According to isotropic Eliashberg theory in PBEsol, TiRh3H [Pm-3m, no. 221] has a superconducting transition temperature from isotropic Eliashberg theory of 0.0 K.
According to r2SCAN+rVV10, Ca(OH)2 [P21/c] has a calculated band-gap energy of 5.19 eV.
In the lab, MnSe (Fm-3m) shows a volume of 20.66 Å³/atom (diffraction). At the DFT-r2SCAN level, rock salt MnSe shows a V/N of 19.9 Å^3/atom.
According to r2SCAN+rVV10, HfSe2 [R3m, no. 160] (no spin) has a V/N of 25.1 Å^3/atom.
According to a learned potential, at 300 K with vibrations, on a structure that the potential relaxed and DFT didn't, La3NbSb5 [P63/mcm, no. 193] has a finite-temperature volume V at 300 K (MLIP, vibrations included) of 27.47 Å^3/atom.
According to DFT-PBEsol, BiSn2Te4 [R-3m, no. 166] has an E_form of -0.22 eV atom⁻¹.
At the r2SCAN+rVV10 level, Ba3CaOCl6 [P63mc, no. 186] (remark: without LO-TO splitting) shows an ω_max(Γ) of 409 1/cm.
According to DFT-HSE06, Ba2H3Cl [P-3m1, no. 164] has a calculated band-gap energy of 3.04 eV.
According to DFT-r2SCAN, LaSiAsO6 [P312, no. 149] (remark: without LO-TO splitting) has an ω_max(Γ) of 781 1/cm.
According to DFT-r2SCAN, MgIrPt6 [Fm-3m] has a width of the hyperbolic energy window of 0.00 eV, a chroma of 5, a lightness index L* of 89, a colour coordinate a* of 1, a b* value of 5 and a plasma energy (minimum over polarisation directions) of 6.88 eV.
At the DFT-r2SCAN level, RbZnVO4 [P31c, no. 159] shows a V/N of 17.2 Å^3/atom.
At the r2SCAN with independent particles and HSE06's gap, where absorption reaches 1 per μm level, Na4Sn3F10 [C2/c] (remark: by direct transitions alone, 0.43 eV above the indirect gap) shows a photon energy at which the absorption coefficient reaches 1 μm⁻¹ of 4.65 eV.